DFT results

Calculations on a Nb-for-W substitution in MoS₄W (space group P6̄m2, No. 187) (1 of 4 replaced) with r2SCAN+D3(BJ) yield a substitution energy of -0.86 eV.
Calculations on the (010) surface of TaW2Ge2Si4 (space group Cm) (6.9 Å film) with r²SCAN (remark: doubtful: it includes the strain energy of another functional's geometry) yield a γ_surf of 2.14 J m⁻².
Calculations on CGe₅ (space group P3m1, No. 156) with r²SCAN yield a cell length a of 3.780 angstrom and a cell parameter along the c axis of 9.321 angstrom.
With GGA-PBE, we obtain for chalcopyrite AlCuS₂ a formation energy from the elements of -0.82 eV atom⁻¹.
Calculations on a free-standing 2D crystal of In₄SSe₃ (space group Cm, No. 8) (1L) with HSE06@PBE (remark: doubtful) yield an ionization energy of 6.61 eV.
With GGA-PBE, we obtain for the B2 HfRu(110) surface (13.6 Å thick film) an average DOS within approximately ±0.2 eV of the Fermi level of 0.521 states/eV per atom.
Calculations on AlAsNi₂ (space group Pmc2₁, No. 26) with MACE-MPA-0 (machine-learned potential) yield a lowest Γ-point phonon frequency excluding acoustic modes (imaginary reported as negative) of 105.0 1/cm.
With PET-OMat-S (machine-learned potential), we obtain for L12 Cu₃Fe (space group Pm3̄m, No. 221) (remark: not the ground state) a compression modulus of 131 GPa.
Calculations on the GeNiPtSi(010) surface (space group Pmc2₁, No. 26) (11.8 Å thick film) with LDA yield an average DOS within approximately ±0.2 eV of the Fermi level of 0.474 states/eV per atom.
With PBE+D3(BJ), we obtain for the Al₅As₂P₃(100) surface (space group Imm2, No. 44) (5.9 Å thick film) (remark: doubtful: it includes the strain energy of another functional's geometry) a γ_surf of 1.16 J m⁻².
With mBJ, we obtain for a Hg-for-Al substitution in Al₂GaInN₄ (space group P4̄2m, No. 111) (1 of 8 replaced) a cell spin magnetic moment of 1 μ_B and a maximum site-projected spin moment of 0.163 μ_B.
Calculations on a (010) thin film of CaMgSi (around 9 Å in thickness) with GGA-PBE yield an ionization energy of 3.43 eV.
With HSE06@PBE, we obtain for the CsKS(110) surface (space group F4̄3m, No. 216) (13.7 Å thick film) an EA of 1.31 eV.
With GGA-PBE, we obtain for the (100) surface of FeCoNi (space group Imm2) (4.9 Å film) a magnetic moment of 1.79 μB/atom.
Calculations on a (101̄0) thin film of BP (thickness ~8 Å, In replacing the outermost B atoms) with GGA-PBEsol yield a WF of 4.27 eV.
With GGA-PBEsol, we obtain for the B2 AlNi(110) surface (space group Pm3̄m, No. 221) (8.2 Å thick film) a WF of 4.98 eV. In the lab, it shows a work function of 4.81 eV (CsCl structure (B2), (110) face, photoemission low-energy cutoff).